Calculated properties

LDA run on Co1 Ge1 Mn2 (P4/mmm), +1.5% biaxial strain in the (001) plane finished: mean density of states in a window of roughly ±0.2 eV centred on E_F = 0.900 states/eV per atom, average band velocity magnitude at E_F = 2.044 10⁵ m/s, spin polarization near the Fermi level = -11.93 %, max. atomic spin moment m_s = 2.552 μB
HSE12s run on Ag1 Ga1 Ni1 Pd1 (Pmmm) finished: mean density of states in a window of roughly ±0.2 eV centred on E_F = 0.163 states/eV per atom
OFR2 run on Hf6 Ta1 Zr1 (Amm2) finished: mean density of states in a window of roughly ±0.2 eV centred on E_F = 0.938 states/eV per atom
r²SCAN run on Mo5 Nb2 W1 (Imm2) finished: mean density of states in a window of roughly ±0.2 eV centred on E_F = 0.449 states/eV per atom
vdW-DF-cx run on As1 Au1 O2 Ti4 (P-6m2) finished: mean density of states in a window of roughly ±0.2 eV centred on E_F = 0.469 states/eV per atom
SCAN run on Pt7Ge (Fm-3m) finished: mean density of states in a window of roughly ±0.2 eV centred on E_F = 0.989 states/eV per atom
WC run on B2 PdAl finished: mean density of states in a window of roughly ±0.2 eV centred on E_F = 0.319 states/eV per atom, average band velocity magnitude at E_F = 9.751 10⁵ m/s
GGA-PBEsol run on titanium monoselenide (Pnma), -3.6% biaxial strain in the (001) plane finished: mean density of states in a window of roughly ±0.2 eV centred on E_F = 0.514 states/eV per atom, E(ε) − E(0) = 25.95 meV per atom, mean in-plane stress (negative in compression) = -6.756 GPa
r²SCAN run on Mo2 Ni1 (I4/mcm), -1.6% biaxial strain in the (001) plane finished: mean density of states in a window of roughly ±0.2 eV centred on E_F = 1.011 states/eV per atom, E(ε) − E(0) = 10.28 meV per atom, mean in-plane stress (negative in compression) = -7.259 GPa
r²SCAN run on HfZr2O (C2), at 9 GPa finished: mean density of states in a window of roughly ±0.2 eV centred on E_F = 0.539 states/eV per atom
v2-sregTM run on Ir2 Ta1 (Cmmm), -4.5% uniaxial strain along [100] finished: mean density of states in a window of roughly ±0.2 eV centred on E_F = 0.481 states/eV per atom
r2SCAN-L run on Al1 Pd6 Te1 (P4/mmm), on the lattice of ScPd6Te finished: mean density of states in a window of roughly ±0.2 eV centred on E_F = 0.659 states/eV per atom
HSE12 run on Bi2 Fe1 Y6 (P-62m) finished: mean density of states in a window of roughly ±0.2 eV centred on E_F = 0.492 states/eV per atom, spin polarization near the Fermi level = 62.60 %, max. atomic spin moment m_s = 3.010 μB
HSE06 run on Sn3Ge (I-42d), on the lattice of InSn3 finished: mean density of states in a window of roughly ±0.2 eV centred on E_F = 0.448 states/eV per atom
LDA run on famatinite Cu3SbS4, +0.8% uniaxial strain along [110] finished: mean density of states in a window of roughly ±0.2 eV centred on E_F = 0.181 states/eV per atom
HSE12+SOC run on Ir1 Ti5 (C2/m) finished: mean density of states in a window of roughly ±0.2 eV centred on E_F = 0.819 states/eV per atom
MVS run on Co2 Ge2 W1 (I4/mmm) finished: mean density of states in a window of roughly ±0.2 eV centred on E_F = 0.843 states/eV per atom
r2SCAN+rVV10 run on Sc4Ag2TlAl (R-3m) finished: mean density of states in a window of roughly ±0.2 eV centred on E_F = 0.651 states/eV per atom
optB88-vdW run on Lu1 Ni1 Pb1 (P6_3mc), at 2 GPa finished: mean density of states in a window of roughly ±0.2 eV centred on E_F = 0.745 states/eV per atom
r2SCAN+SOC run on Cr1 Mo1 Ru6 (P-6m2), +2% uniaxial strain along [11-20] finished: mean density of states in a window of roughly ±0.2 eV centred on E_F = 1.055 states/eV per atom
AM05 run on Cu2 Ni7 (C2/m), on the lattice of Pd7Cu2 finished: mean density of states in a window of roughly ±0.2 eV centred on E_F = 2.023 states/eV per atom, spin polarization near the Fermi level = -79.94 %, max. atomic spin moment m_s = 0.675 μB
r2SCAN+D3(BJ) run on VHfSe3Te (Pm) finished: mean density of states in a window of roughly ±0.2 eV centred on E_F = 0.384 states/eV per atom, max. atomic spin moment m_s = 1.590 μB
HSE06+D3(BJ) run on Se1 Te2 (P-3m1) (remark: doubtful) finished: mean density of states in a window of roughly ±0.2 eV centred on E_F = 0.174 states/eV per atom
r2SCAN+rVV10 run on C4 Hf1 Si1 Ta2 (P3m1), on the lattice of Ta2TiSiC4 finished: mean density of states in a window of roughly ±0.2 eV centred on E_F = 0.410 states/eV per atom
MS-B86bl run on C1 Sn1 Zr6 (R-3) finished: mean density of states in a window of roughly ±0.2 eV centred on E_F = 0.908 states/eV per atom
v2-sregTM run on MnMo7 (P4/mmm), +1.6% biaxial strain in the (100) plane, other dimensions held finished: mean density of states in a window of roughly ±0.2 eV centred on E_F = 0.758 states/eV per atom, spin polarization near the Fermi level = 27.52 %
r²SCAN run on Ta1 W5 (P4/mmm) finished: mean density of states in a window of roughly ±0.2 eV centred on E_F = 0.361 states/eV per atom
HISS run on Co1 Sn4 (P4/nbm) (remark: doubtful) finished: mean density of states in a window of roughly ±0.2 eV centred on E_F = 0.283 states/eV per atom
GGA-PBEsol run on barium manganese arsenide (I4/mmm), +2% biaxial strain in the (100) plane finished: mean density of states in a window of roughly ±0.2 eV centred on E_F = 0.190 states/eV per atom, max. atomic spin moment m_s = 3.273 μB, E(ε) − E(0) = 5.638 meV per atom, mean in-plane stress (negative in compression) = 2.187 GPa [expt.: unstrained BaMn2As2 (tetragonal ThCr2Si2-type, I4/mmm): ordered moment = 3.88 μB (for Mn, 10 K, neutron powder diffraction)]
HSE06 run on Al3 Cu1 Mo2 (P4/mmm), +2% biaxial strain in the (001) plane, other dimensions held finished: mean density of states in a window of roughly ±0.2 eV centred on E_F = 0.405 states/eV per atom, E(ε) − E(0) = 12.11 meV per atom, mean in-plane stress (negative in compression) = 6.169 GPa
r2SCAN+SOC run on Nb1 Pt3 (Pm-3m), -0.75% uniaxial strain along [001] finished: mean density of states in a window of roughly ±0.2 eV centred on E_F = 1.296 states/eV per atom, average band velocity magnitude at E_F = 2.362 10⁵ m/s, E(ε) − E(0) = 0.503 meV per atom, uniaxial stress σ (positive in tension) = -1.398 GPa
GGA-PBEsol run on Ti5Pt3 (P-4m2) finished: mean density of states in a window of roughly ±0.2 eV centred on E_F = 0.749 states/eV per atom